Calculated properties

scandium monogermanide in Cmcm by GGA-PBEsol → density of electronic states g(E) within roughly 0.2 eV on either side of the Fermi level 0.503 states/eV per atom, average v_F 4.475 10⁵ m/s
rock-salt InN in Fm-3m, -0.8% biaxial strain in the (110) plane by GGA-PBEsol (remark: without LO-TO splitting) → ω_max(Γ) 301 cm⁻¹ [lab value: InN (F-43m): highest zone-centre phonon = 457 cm⁻¹ (film, Raman scattering)]
Ca2ZnO3 in P21/m by SevenNet-l3i5 (machine-learned potential) → lowest zone-centre optic mode frequency (negative when imaginary) 44.86 cm⁻¹
BaZn2Si in R-3m by r²SCAN → computed energy band gap 0.00 eV